First-principles data

Within HSE, FeGaSn in F-43m (remark: not the ground state; doubtful) is found to have an atomic volume of 17.1 Å3/atom.

LaLu3N2Se2F2 in Cm (-1% (010) biaxial strain) was studied in PET-MAD-S 1.6 (machine-learned potential), where its atomic volume equals 18.6 Å3/atom.

Within GGA-PBEsol, GeSi2 in P3m1 (+1.2% uniaxial strain parallel to [0001]) is found to have an atomic volume of 21.0 Å3/atom.

NbMo2Si6 in C222 (+1% (001) biaxial strain) was studied in SevenNet-0 (machine-learned potential), where its atomic volume equals 14.1 Å3/atom.

Fe6CoNi3 in Amm2 was studied in EAM (force field), where its atomic volume equals 11.4 Å3/atom.

Within HSE, Cs3NaMoWO8 in P3m1 is found to have an atomic volume of 21.2 Å3/atom.

Within GGA-PBEsol, PtPdNi2Si2 in P3m1 is found to have an atomic volume of 13.0 Å3/atom.

LiGaSe2 in I-42d was studied in HISS+SOC, where its atomic volume equals 23.0 Å3/atom. As measured, LiGaSe2 (Pna21) has a volume of 22.98 Å³/atom (diffraction).

hexagonal diamond silicon in P63/mmc (+0.5% uniaxial strain parallel to [0001]) was studied in GGA-PBEsol, where its atomic volume equals 20.1 Å3/atom. In the lab, unstrained Si (Fd-3m) shows a volume of 20.02 Å³/atom (298 K, diffraction).

V2Al3Zn3 in C222 was studied in MACE-MPA-0 (machine-learned potential), where its atomic volume equals 14.2 Å3/atom.

Within GGA-PBEsol, MgZnGeSe3S in P1 is found to have an atomic volume of 23.6 Å3/atom.

Within r2SCAN+SOC, Sn5C in P-6m2 is found to have an atomic volume of 28.5 Å3/atom.

NaGeSb in P63mc (+1% biaxial strain in the (0001) plane) was studied in vdW-DF-cx, where its atomic volume equals 28.5 Å3/atom.

Within HISS, TaMnIrAl in F-43m is found to have an atomic volume of 13.9 Å3/atom.

Within DFT-LDA, Pt4Zn3Al in I4/mmm is found to have an atomic volume of 13.8 Å3/atom.

CsAgPbF6 in P312 was studied in HSE, where its atomic volume equals 23.2 Å3/atom.